Within SevenNet-l3i5 (machine-learned potential), Nb5MoC3N3 (#156) is found to have an elastic constant C44 of 102.1 GPa, a Poisson's ratio (Hill average) of 0.329, a longitudinal speed of sound in a polycrystal of 7.230 km/s, a transverse speed of sound in a polycrystal of 3.649 km/s and an elastic Debye temperature of 547.6 K.
Pt (Fm-3m) was studied in GGA-PBEsol, where its elastic constant C44 equals 80.50 GPa. Experimentally, Pt (Fm-3m) has a C44 of 77 GPa (extrapolated to 0 K).